formula	symmetry	case	functional	result	measured
RuWV4	Cmmm	under biaxial strain of -2% in the (001) plane	MS-PBEl	density of states N(E) averaged over approximately E_F ± 0.2 eV 0.488 states/eV per atom	-
Sc2SiTe	R-3m	-	GGA-PBEsol	density of states N(E) averaged over approximately E_F ± 0.2 eV 0.220 states/eV per atom; Fermi-surface average of v_F 5.718 10⁵ m/s; modulus of rigidity (Hill average) 40.57 GPa; Hill-averaged Young's modulus 103.0 GPa; stiffness matrix element C11 121.5 GPa; stiffness matrix element C12 43.14 GPa	-
Al2NiRh	P4/mmm	-	vdW-DF3-opt1	density of states N(E) averaged over approximately E_F ± 0.2 eV 0.419 states/eV per atom; Fermi-surface average of v_F 4.829 10⁵ m/s; polarization-averaged intraband plasma energy 5.317 eV; intraband plasma energy for polarisation parallel to the basal plane 5.370 eV; bare c-axis plasma frequency ω_p,c 5.210 eV; orientationally averaged ρλ figure of merit 11.09 10⁻¹⁶ Ω m²	-
Sn2AlMgBa	I-4m2	+1.5% [001]/[100] shear strain	TASK	density of states N(E) averaged over approximately E_F ± 0.2 eV 0.348 states/eV per atom	-
Ga5PBi3Sb	R3m	-	HSE06 hybrid DFT	density of states N(E) averaged over approximately E_F ± 0.2 eV 0.043 states/eV per atom	-
BaMnGe	P4/nmm	-	GGA-PBEsol	density of states N(E) averaged over approximately E_F ± 0.2 eV 0.822 states/eV per atom; spin polarisation of the electronic states near the Fermi level -40.84 %; largest on-site spin moment 2.355 μB	ordered moment 3.7 μB (for Mn, by neutron diffraction)
Mo4NbSi	Amm2	ε_[001] = +1%, uniaxial	GGA-PBEsol	density of states N(E) averaged over approximately E_F ± 0.2 eV 0.811 states/eV per atom; energy relative to the unstrained structure 1.010 meV atom⁻¹; uniaxial tensile stress (negative in compression) 2.193 GPa	-
Ga4NP2As	R3m	at 6 GPa	GGA-PBEsol	density of states N(E) averaged over approximately E_F ± 0.2 eV 0.058 states/eV per atom	-
GaAgCuBO4	I-4	-	r2SCAN meta-GGA	density of states N(E) averaged over approximately E_F ± 0.2 eV 0.467 states/eV per atom	-
ScNb4Cu	P4/mmm	-	HSE03	density of states N(E) averaged over approximately E_F ± 0.2 eV 0.870 states/eV per atom	-
BiCuOTe	P4/nmm	ε_[100] = -1.5%, uniaxial	r2SCAN+SOC	density of states N(E) averaged over approximately E_F ± 0.2 eV 0.101 states/eV per atom	-
AgNb8	I4/mmm	-	DFT-LDA	density of states N(E) averaged over approximately E_F ± 0.2 eV 0.935 states/eV per atom	-
GaTa2B	R3m	-	GGA-PBEsol	density of states N(E) averaged over approximately E_F ± 0.2 eV 0.310 states/eV per atom; Fermi-surface average of v_F 4.997 10⁵ m/s	-
SnAu2Cu3	C2/m	under biaxial strain of -3% in the (010) plane	GGA-PBEsol	density of states N(E) averaged over approximately E_F ± 0.2 eV 0.313 states/eV per atom; energy relative to the unstrained structure 3.993 meV atom⁻¹; average of the two in-plane principal stresses (tension taken as positive) -1.317 GPa	-
Cu2Ge	Fm-3m	-	WC	density of states N(E) averaged over approximately E_F ± 0.2 eV 0.381 states/eV per atom; Fermi-surface average of v_F 10.38 10⁵ m/s	-
CuLa3Ge3	Imm2	-	TASK	density of states N(E) averaged over approximately E_F ± 0.2 eV 0.697 states/eV per atom	-